{"compound": "CoAgAl6", "space_group": "P-6m2", "method": "EAM (force field)", "remark": "without LO-TO splitting", "highest Γ-point phonon frequency [cm⁻¹]": 277}
{"compound": "C4H4N6S2", "space_group": "C2/c", "system": "at 4 GPa", "method": "HSE06+D3(BJ)", "theoretical Eg [eV]": 4.80}
{"compound": "RbKAg₂Cl₆", "space_group": "P-1", "method": "HSE", "theoretical Eg [eV]": 0.00}
{"compound": "C10H10O4Se2", "space_group": "P-1", "system": "on the lattice of C10H10O4S2", "method": "HSE06+D3", "average nearest-neighbor distance [Å]": 1.184, "average of the 2 shortest interatomic distances from the Se site [Å]": 1.911}
{"compound": "ScRh₄In₃", "space_group": "R-3m", "system": "+4.5% shear strain between [1-100] and [0001]", "method": "r²SCAN", "average nearest-neighbor distance [Å]": 2.744, "shortest In–neighbor distance in the first coordination shell [Å]": 2.737, "d_max from In to its first coordination shell [Å]": 2.833}
{"compound": "PbVO₃", "space_group": "P4/mmm", "method": "HSE", "volume [Å³/atom]": 11.4, "expt.": "PbVO3 (P4mm): volume = 13.53 Å³/atom (300 K, diffraction)"}
{"compound": "Cs₂MnF₂Cl₄", "space_group": "I4/mmm", "method": "GGA-PBEsol", "magnetic moment per atom [μ_B/atom]": 0.33}
{"compound": "Ba₃SrFe₂O₉", "space_group": "P-3m1", "method": "TM", "magnetic moment per atom [μ_B/atom]": 0.00}